First-principles data

[PBE+D3(BJ)] Nb2MoReS8 in Pmm2, -1.6% uniaxial strain along [100]: unit-cell parameter a = 3.153 Å, b-axis lattice constant = 11.95 Å, unit-cell parameter c = 5.573 Å, mass per unit volume = 5.728 g/cm3, mean nearest-neighbour (NN) spacing = 2.405 Å, shortest Nb–neighbor distance in the first coordination shell = 2.430 Å
[PET-OMat-S (machine-learned potential)] PtNiSi₂ in Pm: formation energy from the elements = -0.56 eV atom⁻¹
[r2SCAN+rVV10] ordered Sn₁.₅Si₀.₅C in P3m1, (0001)-plane biaxial strain: -1.2%: cell volume per atom = 18.3 Å^3/atom
[PET-OMat-S+D3(BJ) (machine-learned potential)] beta-antimony dioxide in C2/c: cell volume per atom = 12.9 Å^3/atom [experiment: volume 12.66 Å³/atom (diffraction)]
[PBE] Au₂BiAsO₈ in C2: average electron effective mass = 1.52 m0
[MACE-MPA-0 (machine-learned potential)] Ga₂AlBN₂As₂ in P3m1: formation energy from the elements = -0.25 eV atom⁻¹
[PET-OMat-S (machine-learned potential)] La₂BAlO₆ in P4/mmm (remark: without LO-TO splitting): ω_max(Γ) = 730 cm⁻¹
[PET-OMat-S (machine-learned potential)] GeSc2Se2Te2 in Imm2: lowest q = 0 optical phonon frequency ν_opt (minus sign if imaginary) = -82.98 cm⁻¹
[PBEsol] MgGeO3 in Cm, +1% uniaxial strain along [100]: cell volume per atom = 10.9 Å^3/atom [experiment: unstrained MgGeO3 (C2/c): volume 10.88 Å³/atom (293 K, diffraction)]
[PBEsol] BaPbO₂ in Pma2: unit-cell parameter a = 5.171 Å, b-axis lattice constant = 5.569 Å, unit-cell parameter c = 5.428 Å, mass per unit volume = 8.001 g/cm3, mean nearest-neighbour (NN) spacing = 2.321 Å
[PBE] Li2FeO2 in P-3m1: DOS within ~0.2 eV of E_F = 0.330 states/eV per atom, spin polarization P close to the Fermi level = -100 %, largest atomic spin magnetic moment = 3.538 μB
[PBE] A-type lutetium sesquioxide in P-3m1: unit-cell parameter a = 3.564 Å, unit-cell parameter c = 5.763 Å, mass per unit volume = 10.42 g/cm3, mean nearest-neighbour (NN) spacing = 2.217 Å, shortest Lu–neighbor distance in the first coordination shell = 2.143 Å, d_max from Lu to its first coordination shell = 2.514 Å [experiment: Lu2O3 (Ia-3): density 9.41 g/cm³]
[LDA] AgCu2In in F-43m: formation energy from the elements = 0.06 eV atom⁻¹
[PBEsol] CoFe₂O₄ (cobalt ferrite) in Fd-3m, 10 GPa: magnetic moment = 0.71 μB/atom [experiment: CoFe2O4 (inverse spinel, Fd-3m) at ambient pressure: saturation moment per atom 0.529 μB (extrapolated to 0 K)]
[PBE] ordered Ta₀.₅Nb₀.₅N in P3m1: DOS within ~0.2 eV of E_F = 0.254 states/eV per atom, average Fermi velocity = 3.270 10⁵ m/s
[GW (G₀W₀@PBEsol)] MgSiO₃ (magnesium metasilicate) in R32, under uniaxial strain of +2.4% in the [1-100] direction: computed smallest valence-to-conduction band gap at the same k-point = 7.480 eV [experiment: unstrained MgSiO3 (enstatite, Pbca): band gap 8.8 eV (300 K, normal-incidence specular reflectance)]
[PET-MAD-S 1.6 (machine-learned potential)] ZrSnSi₈C₁₀ in R3m: lowest q = 0 optical phonon frequency ν_opt (minus sign if imaginary) = 26.96 cm⁻¹
[PBE+U] Sr₂VGe₂O₈ in P4bm: unit-cell parameter a = 8.676 Å, unit-cell parameter c = 5.304 Å
[AM05] ScFeTe₃ in Pm-3m: computed band gap E_g = 0.00 eV
[HSE06] GaTe, sheet, +0.75% biaxial strain in its plane: ionization potential (IP) = 5.68 eV
[PBE] SnGeO4 in I41md (remark: without LO-TO splitting): ω_max(Γ) = 768 cm⁻¹
[GW (G₀W₀@PBE)] wurtzite boron nitride, under uniaxial strain of +0.5% in the [0001] direction: computed smallest valence-to-conduction band gap at the same k-point = 10.23 eV [experiment: BN (hexagonal layered, P63/mmc): smallest direct gap 6.36 eV (film, 300 K, photocurrent excitation spectroscopy)]
[PBE] ordered SrHf₀.₅Ti₀.₅O₃ in Pmm2 (remark: without LO-TO splitting): ω_max(Γ) = 746 cm⁻¹
[PBE] Pr₂Mn₄Co₁₃ in R3m: formation energy from the elements = 0.02 eV atom⁻¹
[PBE+D3(BJ)] Li2Nb4O11 in C2/m (remark: doubtful): average electron effective mass = 1.34 m0
[PET-MAD-S 1.6 (machine-learned potential)] AgAl in Pmmn, (010)-plane biaxial strain: +2.4%: strain energy per atom = 7.114 meV per atom, average in-plane stress (tensile positive) = 2.662 GPa
[r²SCAN] alpha-elemental tin in Fd-3m: cell volume per atom = 35.4 Å^3/atom [experiment: volume 34.19 Å³/atom (diffraction)]
[HSE06@PBE] ordered W₀.₂₅Mo₀.₇₅S₂ in Pmm2: computed smallest valence-to-conduction band gap at the same k-point = 2.000 eV
[PBE] Pb2CdSe3 in P-3m1: cell volume per atom = 27.8 Å^3/atom
[r²SCAN] Heusler VFe₂Al, -4.5% [001] uniaxial strain, lateral dimensions fixed: lowest q = 0 optical phonon frequency ν_opt (minus sign if imaginary) = 267.3 cm⁻¹
[PET-OMat-S (machine-learned potential)] Li2ZrMoO6 in R3: lowest q = 0 optical phonon frequency ν_opt (minus sign if imaginary) = 145.3 cm⁻¹
[PBE+D3(BJ)] t-tellurium, (0001)-plane biaxial strain: -0.75% (remark: without LO-TO splitting): ω_max(Γ) = 126 cm⁻¹ [experiment: unstrained Te (P3221): highest zone-centre phonon 142 cm⁻¹ (Raman)]